Na3Co(CO3)2Cl (Fd-3): theory against experiment

Volume
- calculated, r2SCAN+U: 13.14 Å³/atom
- measured: 13.18 Å³/atom (123 K, diffraction)